According to r2SCAN+rVV10 with HSE06 band edges, a cubic BaF₂ (110)/orthorhombic ZrO₂ (110) junction, fit 2 has a valence-band edge of BaF₂ above that of ZrO₂ of -3.00 eV and a conduction-band edge of BaF₂ above that of ZrO₂ of 0.331 eV.
According to DFT-r2SCAN, Zn2SnO4 (P4122) has a bulk modulus K of 165 GPa. When Zn2SnO4 (inverse cubic spinel, Fd-3m) is measured, the bulk modulus is 150 GPa (300 K, high-pressure synchrotron powder XRD).
According to r2SCAN+rVV10, cubic InAs (110)/cubic KMnF₃ (110), fit 2 has a work of separation (WoS) of 0.737 J m⁻², a closest atomic contact across the interface of 2.25 Å and an interface dipole Δ of 0.817 eV.
According to r2SCAN with HSE06 band edges, RhGe on Si(110) has a Φ_Bn of 0.627 eV and a Φ_Bp of 0.492 eV.